First-principles data

formula, space group, system, functional, result, experiment
needle-like SrHfSe3, Pnma, -, r²SCAN+rVV10, B0 54 GPa, -
Ba2In2O5, I422, -, r²SCANh, calculated smallest direct gap 1.05 eV; calculated Eg (with SOC) 1.05 eV; crystal density 6.38 g cm⁻³; energy relative to competing phases 138 meV per atom, "Ba2In2O5 (Ima2): optical gap = 2.94 eV (at an unstated temperature, by diffuse reflectance spectroscopy, on a polycrystal)"
Nb2Fe3Al, P63/mmc, (20-23) surface, DFT-r2SCAN, surface energy γ 2.7 J/m², -
Al3O4, P-3m1, -, DFT-r2SCAN, net magnetization 0.0 μB per atom, -
Ca2SnS4, P2_1/m, -, TASK, calculated TASK band gap indirectness (E_dir − Eg) 0.00 eV, -
brookite TiO2, -, -, DFT-r2SCAN, elastic shear modulus 90 GPa; E 236 GPa, "TiO2 (rutile, P42/mnm): shear modulus = 108.1 GPa; TiO2 (tetragonal): Young's modulus = 283 GPa"
ordered VCrGa0.5Al0.5, P3m1, -, DFT-r2SCAN, B0 114 GPa, -
K3SbTe3Se, R3m, -, G0W0 with spin-orbit coupling, calculated electronic band gap 1.8 eV, -